| crystal | symmetry | case | theory | remark | result | measured |
|---|---|---|---|---|---|---|
| Au₂BaS₂ | #141 | - | HSE06 | - | calculated bandgap 2.56 eV | optical gap 2.49 eV (at an unstated temperature) |
| CaGa₂N₂ | #166 | - | derived from AMSET without the carriers' screening of phonons (r2SCAN's bands fitted to HSE06's, with spin-orbit coupling), and from the phonons' Boltzmann equation (r2SCAN) | - | peak p-type ZT at 300 K with the calculated lattice thermal conductivity 0.0099 | - |
| Mg₂Pd₃Sb | #164 | - | r2SCAN, for the best-conducting or the mean polarisation | above a zero of ε1 at 4.06 eV that is too damped to count | lowest plasmon energy (best-conducting or mean polarization) 15.03 eV | - |
| La2NiN | Cmcm | - | isotropic Eliashberg theory in r2SCAN | - | superconducting critical temperature T_c from the isotropic Eliashberg equations 1.5 K | - |
| Au₃BaCd₂ | #62 | (211) surface | r²SCAN | - | work function φ 3.38 eV | - |
| Nb₅Se₈Sn | #12 | - | r²SCAN | - | net spin moment 0.00 μB/atom | - |
| orthorhombic zinc monoarsenide | - | - | HSE06 | - | calculated minimum direct band gap 1.39 eV | - |
| indium tellurate (In₂TeO₆) | #136 | temperature: 300 | Boltzmann equation in PET-MAD, on a structure that the potential relaxed and DFT didn't | - | average κ_L at 300 K (MLIP, BTE) 16.65 W/(m K); lattice thermal conductivity along the most conductive direction at 300 K from the Boltzmann transport equation with a machine-learned potential 18.09 W/(m K); smallest eigenvalue of κ_lat (ML potential, phonon BTE, T = 300 K) 13.78 W/(m K); max/min LTC anisotropy at 300 K (MLIP-BTE) 1.31; mean lattice contribution to the thermal conductivity at 300 K with all elements monoisotopic (Boltzmann equation, machine-learnt potential) 16.76 W/(m K); mean relative phonon linewidth at 300 K (BTE, machine-learning potential) 1.10 % | - |